compound; symmetry; system; theory; result; measured
V2Al; I4/mmm; -; r2SCAN; "length of lattice vector a 3.110 Å; c lattice constant 8.699 Å; density 5.088 g/cm³; mean nearest-neighbor separation 2.563 Å"; -
Cu2S4V; P-42m; +2.4% equibiaxial strain in (001); r²SCAN+D3(BJ); "length of lattice vector a 5.486 Å; c lattice constant 4.819 Å; density 3.507 g/cm³; mean nearest-neighbor separation 2.203 Å; smallest first-neighbour distance of vanadium 2.175 Å; longest V bond length in the first coordination shell 2.175 Å"; -
niobium diphosphide; C2/m; +1% equibiaxial strain in (001); r2SCAN; "length of lattice vector a 8.962 Å; b-axis lattice constant 3.328 Å; c lattice constant 7.538 Å; density 5.257 g/cm³; mean nearest-neighbor separation 2.471 Å; smallest first-neighbour distance of phosphorus 2.206 Å"; unstrained NbP2 (C2/m): density 5.392 g/cm³ (X-ray)
TaNb5As2P4; Imm2; -2% biaxial strain in the (001) plane; r2SCAN; "length of lattice vector a 3.305 Å; b-axis lattice constant 3.308 Å; c lattice constant 35.39 Å; density 7.888 g/cm³; mean nearest-neighbor separation 2.534 Å; smallest first-neighbour distance of niobium 2.524 Å"; -
AgBr3Pb; Pm; +2.4% equibiaxial strain in (001); r2SCAN; "length of lattice vector a 6.166 Å; b-axis lattice constant 4.555 Å; c lattice constant 7.597 Å; density 4.896 g/cm³; mean nearest-neighbor separation 2.794 Å; smallest first-neighbour distance of bromine 2.661 Å"; -
Ca2FN2; C2/c; -2% equibiaxial strain in (001); r2SCAN; "length of lattice vector a 12.23 Å; b-axis lattice constant 3.987 Å; c lattice constant 6.184 Å; density 2.943 g/cm³; mean nearest-neighbor separation 1.891 Å; smallest first-neighbour distance of nitrogen 1.324 Å"; -
C54 titanium disilicide; -; -1.2% equibiaxial strain in (001); r2SCAN; "length of lattice vector a 4.719 Å; b-axis lattice constant 8.127 Å; c lattice constant 8.553 Å; density 4.213 g/cm³; mean nearest-neighbor separation 2.525 Å; smallest first-neighbour distance of titanium 2.545 Å"; "TiSi2 (Fddd): a = 4.8, b = 8.27, c = 8.55 Å (quoted from Rosenkranz and Frommeyer, on the paper's own axes); unstrained TiSi2 (C54, Fddd): density 4.04 g/cm³"
O4RhScZn; Imma; +1.5% equibiaxial strain in (100); r2SCAN; "length of lattice vector a 6.045 Å; b-axis lattice constant 6.248 Å; c lattice constant 8.532 Å; density 5.714 g/cm³; mean nearest-neighbor separation 2.013 Å; smallest first-neighbour distance of rhodium 2.076 Å"; -
O4SiSn; I-4; -; r2SCAN; "length of lattice vector a 5.251 Å; c lattice constant 7.780 Å; density 3.263 g/cm³; mean nearest-neighbor separation 1.677 Å; smallest first-neighbour distance of silicon 1.625 Å; longest Si bond length in the first coordination shell 1.625 Å"; -
BrCl3KNa2Tl; Pm; +1.5% equibiaxial strain in (001); HSE06; "length of lattice vector a 7.547 Å; b-axis lattice constant 4.362 Å; c lattice constant 7.537 Å; density 3.374 g/cm³; mean nearest-neighbor separation 2.982 Å; smallest first-neighbour distance of bromine 3.019 Å"; -
Cu2HgIn2S2Se3; Cm; -; r2SCAN; "length of lattice vector a 21.25 Å; b-axis lattice constant 4.075 Å; c lattice constant 5.757 Å; density 5.927 g/cm³; mean nearest-neighbor separation 2.406 Å; β (conventional cell) 105.3 °"; -
AlMg2NbO6; R3; -; r2SCAN; "length of lattice vector a 5.067 Å; c lattice constant 13.57 Å; density 4.367 g/cm³; mean nearest-neighbor separation 1.921 Å"; -
CaNiRhSi2; I-4m2; -1.2% uniaxial strain parallel to [110]; r2SCAN; "length of lattice vector a 3.967 Å; c lattice constant 10.02 Å; density 5.433 g/cm³; mean nearest-neighbor separation 2.487 Å; smallest first-neighbour distance of nickel 2.345 Å; longest Ni bond length in the first coordination shell 2.345 Å"; -
1T-hafnium disulfide; -; at 4 GPa; r²SCAN+D3(BJ); "length of lattice vector a 3.565 Å; c lattice constant 5.545 Å; density 6.599 g/cm³; mean nearest-neighbor separation 2.513 Å; smallest first-neighbour distance of sulfur 2.513 Å; longest S bond length in the first coordination shell 2.513 Å"; "HfS2 (CdI2 type, P-3m1) at ambient pressure: a = 3.632 Å; HfS2 (hexagonal, P-3m1) at ambient pressure: density 6.03 g/cm³ (theoretical density)"
Hf2N2S; I4/mmm; -; r2SCAN; "length of lattice vector a 3.976 Å; c lattice constant 12.64 Å; density 6.928 g/cm³; mean nearest-neighbor separation 2.184 Å; average nearest-neighbor distance around S (CN = 2) 2.385 Å"; -
CdSb2Sr2; Cmc21; -; HSE06; "length of lattice vector a 4.766 Å; b-axis lattice constant 17.95 Å; c lattice constant 7.972 Å; density 5.174 g/cm³; mean nearest-neighbor separation 3.068 Å"; -
Mo3S4Te4Ti; P3m1; +1% uniaxial strain parallel to [11-20]; r²SCAN+D3(BJ); "length of lattice vector a 3.381 Å; c lattice constant 26.32 Å; density 6.167 g/cm³; mean nearest-neighbor separation 2.543 Å; smallest first-neighbour distance of sulfur 2.374 Å; longest S bond length in the first coordination shell 2.465 Å"; -
Hf2N2TiZr; Amm2; -; r2SCAN; "length of lattice vector a 3.209 Å; b-axis lattice constant 7.534 Å; c lattice constant 7.338 Å; density 9.809 g/cm³; mean nearest-neighbor separation 2.167 Å"; -
P2ScTi; R-3m; at 20 GPa; r2SCAN; "length of lattice vector a 3.467 Å; c lattice constant 17.19 Å; density 4.310 g/cm³; mean nearest-neighbor separation 2.440 Å; smallest first-neighbour distance of scandium 2.506 Å; longest Sc bond length in the first coordination shell 2.506 Å"; -
NbO6Pb2Ti; P4/mmm; -; r2SCAN; "length of lattice vector a 4.002 Å; c lattice constant 7.998 Å; density 8.443 g/cm³; mean nearest-neighbor separation 2.140 Å"; -
Ba4FO3; Pm-3m; -; r2SCAN; "length of lattice vector a 5.527 Å; density 6.061 g/cm³; mean nearest-neighbor separation 2.764 Å"; -
Mn3NSn antiperovskite; -; -; r2SCAN; "length of lattice vector a 4.101 Å; density 7.165 g/cm³; mean nearest-neighbor separation 2.220 Å; average nearest-neighbor distance around Mn (CN = 2) 2.050 Å"; a = 4.06 Å (cubic, 298 K)
AgInO4Zn2; I-42m; -3% uniaxial strain parallel to [110]; r2SCAN; "length of lattice vector a 4.681 Å; c lattice constant 9.961 Å; density 6.355 g/cm³; mean nearest-neighbor separation 2.025 Å; smallest first-neighbour distance of indium 2.066 Å; longest In bond length in the first coordination shell 2.070 Å"; -
AlInSi2Sr2Zn4; C2; -; r2SCAN; "length of lattice vector a 6.065 Å; b-axis lattice constant 11.10 Å; c lattice constant 6.051 Å; density 5.174 g/cm³; mean nearest-neighbor separation 2.681 Å; β (conventional cell) 90.74 °"; -